PdAl in P2₁3; SevenNet-l3i5 (machine-learned potential) (remark: without LO-TO splitting); top optical phonon 324 cm⁻¹
MoAl₂ in Pmmn; GGA-PBEsol; density of states within about 0.2 eV of the Fermi level 0.324 states/eV per atom; Drude plasma energy (mean over directions) 5.385 eV; Drude plasma energy (in the basal plane) 6.455 eV; Drude plasma energy (along c) 1.918 eV; resistivity times mean free path, ρλ (mean over directions) 13.15 10⁻¹⁶ Ω m²; resistivity times mean free path, ρλ (in the basal plane) 9.303 10⁻¹⁶ Ω m²
Hf₃Zr₃As₃P₂N in Cm; PET-OMAD-S (machine-learned potential); bulk modulus 141 GPa
Ag₃SbS₂Te₂ in C2; GGA-PBEsol; volume 26.9 Å³ per atom
InB3P4 in P-4m2; MACE-MPA-0 (machine-learned potential) (remark: without LO-TO splitting); top optical phonon 525 cm⁻¹
Au₃PS₄ in P-43m; BLYP; volume 24.0 Å³ per atom
SrGa₂Bi in P4/mmm, fixed SrSn₂Bi cell; vdW-DF3-opt1; density of states within about 0.2 eV of the Fermi level 0.428 states/eV per atom
TiRh₄Al₃ in P4/mmm; PET-OMat-S (machine-learned potential); energy of formation -1.03 eV per atom
Co₂HfGa in P4/mmm; r²SCAN (remark: doubtful: the cell and its end members may not have kept one structure); energy of mixing from CoGa and CoHf in the Pm-3m structure 21.41 meV/atom
CaSr3S4 in P4/mmm, +3% biaxial strain in the (100) plane, other dimensions held; vdW-DF-cx; calculated band gap 2.46 eV
ScAlF6 in Fm-3m; r²SCAN; lowest optical phonon at the zone centre (negative if imaginary) -35.63 cm⁻¹; mean electronic relative permittivity 1.998; long-wavelength refractive index (mean over directions) 1.413; birefringence (extraordinary less ordinary index) 0.000
Pt₂CuGa in I4/mmm; GGA-PBEsol (remark: without LO-TO splitting); top optical phonon 216 cm⁻¹
PdTl₂F₆ in Fm-3m, -1.5% axial strain in the [110] direction; HLE17; calculated smallest direct gap 1.402 eV
NbAg2 in P6/mmm, at 12 GPa; r²SCAN (remark: without LO-TO splitting); top optical phonon 223 cm⁻¹
Ge₃In₂S₆ in R3m; r²SCAN; density of states within about 0.4 eV of the Fermi level 0.144 states/eV per atom
ZnGa4P4S in R3m, on the lattice of CdGa4P4S; HSE; calculated band gap 2.22 eV
Al₃PSb₂ in P3m1, fixed Ga₃PSb₂ cell; GGA-PBEsol; lowest optical phonon at the zone centre (negative if imaginary) 32.45 cm⁻¹
Mn3Ge in Fm-3m; HSE; volume 16.2 Å³ per atom
zinc-blende CdS in F-43m, -0.5% biaxial strain parallel to (110); WC; calculated smallest direct gap 0.971 eV [experiment: unstrained CdS (sphalerite, F-43m): band gap = 2.42 eV (298 K)]
CoNiAs in P4/nmm; HSE03 (remark: doubtful: the average over energy may be far from the value at the Fermi level itself, and can even change the other way); density of states within about 0.4 eV of the Fermi level 0.253 states/eV per atom
LiCu2SbS4 in I-4; SOGGA11; lowest optical phonon at the zone centre (negative if imaginary) 14.20 cm⁻¹
CdGaSn₂ in P4/mmm; GGA-PBEsol; energy of formation 0.04 eV per atom
Sn₂BiSbSe₅ in Cm; GGA-PBEsol (remark: without LO-TO splitting); top optical phonon 160 cm⁻¹
tetragonal LaVO₄ in I4₁/amd; PET-OMAD-S (machine-learned potential); volume 15.5 Å³ per atom [experiment: LaVO4 (P21/c): volume = 13.90 Å³/atom (293 K, diffraction)]
SnPb₃SeTe₃ in R3m; LDA; energy of formation -0.37 eV per atom
ordered ZnS₀.₂₅Se₀.₇₅ in I-42m, +2% strain along the [001] axis, no transverse cell relaxation; Stillinger-Weber (force field); energy relative to the unstrained cell 2.879 meV/atom; uniaxial stress, positive in tension 2.086 GPa
BaPtCuZn in R3m; r²SCAN+SOC; energy of formation -0.50 eV per atom
AgSi in Immm; HSE; volume 18.0 Å³ per atom
ScBi₃Se₄Te₂ in Cm; MACE-MPA-0+D3(BJ) (machine-learned potential); bulk modulus 29 GPa
La₄NiPt₃Bi₄ in P-43m; r²SCAN; energy of formation -1.06 eV per atom
VWS₂Se₂ in Cm, fixed MoWS₂Se₂ cell; HSE; calculated band gap 0.00 eV
SnGeBi₂Te₅ in R3m; r²SCAN+rVV10 (remark: doubtful); mean electron mass 0.45 electron masses